Benchmark for AcOCl (P4/nmm)

Lattice constant c: calculated: HSE 7.127 Å; r²SCAN 7.139 Å | measured: 7.08 Å (PbFCl type); 7.07 Å (PbFCl type, X-ray diffraction)
Lattice constant a: calculated: r²SCAN 4.258 Å; HSE 4.248 Å | measured: 4.24 Å (tetragonal); 4.25 Å (PbFCl type)
Density: calculated: HSE 7.17 g/cm³; r²SCAN 7.14 g/cm³; rev-vdW-DF2 7.25 g/cm³; GGA-PBEsol 7.41 g/cm³; r2SCAN+rVV10 7.26 g/cm³ | measured: 7.23 g/cm³ (298 K)
Volume: calculated: LDA 20.22 Å³/atom; MACE-MPA-0 (machine-learned potential) 21.84 Å³/atom; GGA-PBEsol 20.78 Å³/atom; MACE-MPA-0+D3(BJ) (machine-learned potential) 20.51 Å³/atom; rev-vdW-DF2 21.26 Å³/atom; r²SCAN 21.57 Å³/atom; r2SCAN+rVV10 21.23 Å³/atom; HSE 21.44 Å³/atom | measured: 21.31 Å³/atom (diffraction)